DFT results

We ran GGA-PBEsol on the (110) VN surface in I41md (thickness t = 7.5 Å) and found that its ionization potential is 3.21 eV.

We ran HSEsol on the (001) NiTa2O6 surface in P42/mnm (thickness t = 18.0 Å) and found that its ionization potential is 8.24 eV.

We ran LDA on the (001) Rb2CuCl2Br2 surface in Cmce (thickness t = 10.7 Å) and found that its ionization potential is 6.23 eV.

We ran TASK on the (111) surface of ceria (CeO2) in Fm-3m (12.5 Å film) and found that its ionization potential is 6.36 eV. When CeO2 (Fm-3m) is measured, the ionisation energy is 7.55 eV (film, (111) face, photoelectron spectroscopy).

We ran HSE on the (11-20) surface of Rb2NaMnH6 in P-3m1 (5.9 Å film) and found that its ionization potential is 3.15 eV.

When the (11-20) RbLiPbCl6 surface in P312 (thickness t = 9.9 Å) is calculated with HSE, the ionization potential is 7.55 eV.

When a (010) film of Li2PbO3 (~14 Å thick, outermost Pb replaced by Cr) is calculated with HISS+SOC (remark: doubtful: this k-mesh is coarse for a metal), the ionization potential is 7.41 eV.

When the (11-20) surface of CuSiAsS in R3m (3.8 Å film) is calculated with GGA-PBEsol, the ionization potential is 5.34 eV.

When the (001) CuWO4 surface in P21/c (thickness t = 10.5 Å) is calculated with r²SCAN (remark: not the ground state), the ionization potential is 7.01 eV.

We ran HSEsol on the (100) Sn2GeSiO8 surface in Imm2 (thickness t = 9.7 Å) and found that its ionization potential is 8.45 eV.

When the (11-20) surface of MgCd3S2Se2 in R3m (8.4 Å film) is calculated with r2SCAN+D3(BJ)-ATM, the ionization potential is 6.16 eV.

When the (11-20) Ge6SiC surface in R3m (thickness t = 7.6 Å) is calculated with r²SCAN, the ionization potential is 4.87 eV.

When the (010) Cd3Zn2SeTe4 surface in Imm2 (thickness t = 8.8 Å) is calculated with GGA-PBEsol, the ionization potential is 5.20 eV.

We ran rVV10 on a sheet of In2Te3 in C2/m (2L) and found that its ionization potential is 5.00 eV.

When a sheet of h-BN (1-layer) is calculated with r²SCAN, the ionization potential is 6.05 eV.

We ran HSE on the (110) K2MnHgCl6 surface in P-1 (thickness t = 3.6 Å) (remark: not the ground state) and found that its ionization potential is 6.15 eV.

When the (010) GaAlAsSb surface in Pmm2 (thickness t = 18.8 Å) is calculated with WC, the ionization potential is 4.60 eV.

We ran WC on the (010) surface of MgCdS2 in Pmmn (7.9 Å film) and found that its ionization potential is 5.27 eV.

We ran GGA-PBEsol on the (100) surface of CsAgCdTe2 in I-4m2 (4.6 Å film) and found that its ionization potential is 4.36 eV.

When the (100) surface of ZnSeF in C2 (10.2 Å film) is calculated with HSEsol, the ionization potential is 6.31 eV.

When the (100) Li2ZnSiS4 surface in I-4 (thickness t = 13.8 Å) is calculated with HSE, the ionization potential is 7.01 eV.

We ran GGA-PBEsol on the (100) Li2BaGeO4 surface in I-42m (thickness t = 5.4 Å) and found that its ionization potential is 5.62 eV.

We ran N12-SX on the (101) BaCaPb surface in P4/nmm (thickness t = 8.9 Å) and found that its ionization potential is 3.41 eV.

We ran LDA on a sheet of W2S3Te in Cm (1-layer) (remark: doubtful) and found that its ionization potential is 5.99 eV.

We ran BEEF-vdW on the (010) BaMo2F8 surface in Immm (thickness t = 12.5 Å) (remark: not the ground state) and found that its ionization potential is 5.36 eV.

We ran PBEsol+D3 on the (11-20) Mg2Cd3S3Se2 surface in R3m (thickness t = 8.3 Å) and found that its ionization potential is 5.79 eV.

When a sheet of Y2GeCl2 is calculated with HSE, the ionization potential is 4.53 eV.

When the (101) surface of Tl2PtCl4Br2 in I4/mmm (5.7 Å film) is calculated with HISS, the ionization potential is 7.84 eV.

We ran rMS-RPBEl on the (110) surface of In2PSb in I-42d (4.4 Å film) and found that its ionization potential is 5.01 eV.

When the (100) Rb2PdSSe surface in Cmc21 (thickness t = 7.4 Å) is calculated with HISS, the ionization potential is 3.12 eV.

When the (001) surface of InP in P42/mnm (10.4 Å film) is calculated with r2SCAN+D3(BJ), the ionization potential is 5.28 eV. Experiment gives InP (F-43m) an ionisation energy of 5.7 eV (photoemission threshold).

We ran GGA-PBEsol on the (001) surface of K2Ag2GeS4 in Fddd (10.4 Å film) and found that its ionization potential is 4.92 eV.